Calculations on a neutral Al vacancy in UPd5Al2 in Fmmm (32-atom cell) with DFT (PBEsol) yield an electronic density of states near the Fermi level (within about 0.4 eV) of 1.061 states/eV per atom, a spin polarization near E<sub>F</sub> of 72.65 %, a net spin magnetic moment per cell of 7.821 μB and a maximum local spin moment of 1.791 μB.
With r2SCAN meta-GGA, we obtain for Ti6AsPO in Cm an electronic density of states near the Fermi level (within about 0.4 eV) of 0.639 states/eV per atom and an alloy formation enthalpy from the C2/m parent compounds Ti<sub>6</sub>As<sub>2</sub>O and Ti<sub>6</sub>P<sub>2</sub>O of 1.159 meV atom⁻¹.
With r²SCAN+rVV10, we obtain for CdI2-type TiTe<sub>2</sub> an electronic density of states near the Fermi level (within about 0.4 eV) of 0.469 states/eV per atom.
Calculations on In substituting for Ge in Zr<sub>3</sub>Nb<sub>2</sub>Ge<sub>3</sub> in P6<sub>3</sub>/mcm (1 in every 12 substituted) with r2SCAN meta-GGA yield an electronic density of states near the Fermi level (within about 0.4 eV) of 0.534 states/eV per atom.
Calculations on F substituting for H in LiNiH<sub>3</sub> in Pm-3m (1 in every 24 substituted) with HSE06 hybrid DFT yield an electronic density of states near the Fermi level (within about 0.4 eV) of 0.126 states/eV per atom.
Calculations on a neutral Rh vacancy (next to 2 Al and 10 Rh) in Rh<sub>7</sub>Al in Fm-3m (32 atoms/cell) with DFT (PBEsol) yield an electronic density of states near the Fermi level (within about 0.4 eV) of 1.030 states/eV per atom.
As measured, TaCo2Al (Fm-3m) has an ordered moment of 0.75 μB (for Co). With HSE06 hybrid DFT, we obtain for Heusler TaCo<sub>2</sub>Al an electronic density of states near the Fermi level (within about 0.4 eV) of 0.191 states/eV per atom, a spin polarization near E<sub>F</sub> of 65.85 % and a maximum local spin moment of 1.349 μB.
With DFT-LDA, we obtain for a neutral In vacancy (next to 2 As and 2 P) in In<sub>5</sub>N<sub>2</sub>PAs<sub>2</sub> in Imm2 (30 atoms/cell) an electronic density of states near the Fermi level (within about 0.4 eV) of 0.287 states/eV per atom.